alpha-V3S: theory against experiment

Lattice constant a
- calculated, r2SCAN: 9.396 Å
- expt.: 9.47 Å (α (high-temperature), tI32)

Volume
- calculated, PET-OMAD-S (machine-learned potential): 12.18 Å³/atom
- calculated, PBE: 12.66 Å³/atom
- calculated, PBEsol: 12.22 Å³/atom
- calculated, r²SCAN+rVV10: 12.4 Å³/atom
- calculated, r2SCAN: 12.49 Å³/atom
- calculated, r²SCAN+D3(BJ)-ATM: 12.35 Å³/atom
- expt.: 12.86 Å³/atom (diffraction)

Lattice constant c
- calculated, r2SCAN: 4.526 Å
- expt.: 4.589 Å (α (high-temperature), tI32)